Computed values

r2SCAN run on Ta₅Zn₁₈ [P4/mmm, no. 123], no spin finished: volume = 15.0 Å³/atom
r2SCAN run on Zr₂FeNiSi₂ [P-62m, no. 189], no spin finished: density = 6.61 g/cm³, cohesive energy = 5.72 eV/atom, states at Fermi level = 0.364 per eV per atom
PBEsol+DMFT at 600 K with a fixed double counting run on Co3Ni2Rh [P-62m], double counting: fixed, kelvin: 600 finished: magnetic ions' share of the states at the poorer edge of the gap by DMFT, taken as 0 if there is no gap or a wide band sets it = 0.0 %
the learned potential PET-MAD, at its own relaxed structure and not DFT's run on barium hexafluorotitanate [P4₂/mcm, no. 132] finished: volume in a learned potential, at its own relaxed structure = 15.82 Å³ per atom, formation energy in a learned potential, at its own relaxed structures = -3.955 eV per atom, energy above rivals in a learned potential, at its own relaxed structures = 42 meV per atom
r2SCAN run on CsCo₂Te₂ [Cmmm, no. 65] finished: density = 6.02 g/cm³, energy above competing phases = 93 meV/atom, cohesive energy = 3.33 eV/atom
LDA run on monoclinic ferroelectric tin thiohypodiphosphate finished: density = 3.53 g/cm³ [experimental value: density = 3.54 g/cm³ (298 K)]
r2SCAN run on Cr₃OsO₈ [C2/m, no. 12] finished: volume = 9.9 Å³/atom
r2SCAN run on cesium cadmium bromide [P6₃/mmc, no. 194] finished: volume = 35.2 Å³/atom [experimental value: CsCdBr3 (P63mc): volume = 34.87 Å³/atom (293 K, diffraction)]